Computed values

## tetragonal TiNbO4 (space group I-4m2)
PBE results
density of states within about 0.2 eV of the Fermi energy: 0.582 states/eV per atom
spin polarisation of the electronic states near the Fermi level: 72.10 %
largest single-site spin moment (m_max): 0.356 μB

## trigonal WTaSe2Te2 (space group P3m1)
r²SCAN results
remark: doubtful: it includes the strain energy of another functional's geometry
heat of formation: -0.48 eV per atom

## trigonal Ge2SbGaTe5 (space group P3m1), +1.5% biaxial strain in the (0001) plane, other dimensions held
rev-vdW-DF2 results
density of states within about 0.2 eV of the Fermi energy: 0.285 states/eV per atom

## rhombohedral TaNb2C3 (space group R32), +3% uniaxial strain along [0001]
revPBE results
lowest zone-center optical phonon frequency (negative if imaginary): 134.0 cm⁻¹

## hexagonal ordered Ta0.2Nb0.8C (space group P-6m2), on the lattice of TaNb4N5
r²SCAN results
density of states within about 0.2 eV of the Fermi energy: 0.696 states/eV per atom

## tetragonal TaZr2N3 (space group I4/mmm), +3% uniaxial strain along [100]
PBEsol results
remark: doubtful
strain energy: 8.667 meV per atom

## hexagonal ordered Ta0.5Nb0.5C (space group P-6m2), +0.8% biaxial strain in the (0001) plane
PBE results
density of states within about 0.2 eV of the Fermi energy: 0.419 states/eV per atom
mean carrier speed at the Fermi energy: 6.395 10⁵ m/s

## cubic GdB6 (space group Pm-3m)
PBEsol results
V/N: 9.8 Å³ per atom
expt.: volume = 9.93 Å³/atom (diffraction)

## monoclinic TaW3Mo3 (space group Cm), -0.5% biaxial strain in the (001) plane
PBE results
longest center-to-vertex distance in the Mo coordination polyhedron: 3.231 Å
lattice strain perpendicular to the (001) planes: 0.454 %

## trigonal WMoSeSTe2 (space group P3m1)
rev-vdW-DF2 results
V/N: 22.0 Å³ per atom

## monoclinic NiFe (space group P2/m)
PBE results
density of states within about 0.2 eV of the Fermi energy: 0.815 states/eV per atom
spin polarisation of the electronic states near the Fermi level: -60.01 %
largest single-site spin moment (m_max): 2.651 μB
expt.: Fe0.5Ni0.5 (alloy, Fm-3m): ordered moment = 2.54 μB (single crystal, for Fe, 300 K, disordered, neutron scattering)

## InP
LDA results
V/N: 25.1 Å³ per atom
expt.: volume = 25.03 Å³/atom (diffraction)

## Na2FeCdAs2 (space group P-4m2), no spin
PBEsol results
V/N: 19.8 Å³ per atom

## orthorhombic Pb3Ga5 (space group C222), on the lattice of Pb3Sn5
LDA results
remark: doubtful: a control may not isolate what it is meant to, or may not be quite as described
density of states within about 0.2 eV of the Fermi energy: 0.543 states/eV per atom

## orthorhombic TiTaSi4 (space group F222), -0.8% uniaxial strain along [100]
PBE results
unit cell dimension a: 4.779 Å
cell parameter along the b axis: 8.345 Å
lattice constant c: 8.635 Å
density: 6.580 g/cm³
⟨dNN⟩: 2.546 Å
shortest Ta–neighbor distance in the first coordination shell: 2.594 Å

## triclinic V2O5 (space group P-1), +3% biaxial strain in the (100) plane
PBE+D3(BJ) results
unit cell dimension a: 4.121 Å
cell parameter along the b axis: 6.777 Å
lattice constant c: 6.893 Å
density: 3.244 g/cm³
⟨dNN⟩: 1.694 Å
shortest O–neighbor distance in the first coordination shell: 1.601 Å
expt.: unstrained V2O5 (rhombic, Pmmn): density = 3.357 g/cm³ (291 K)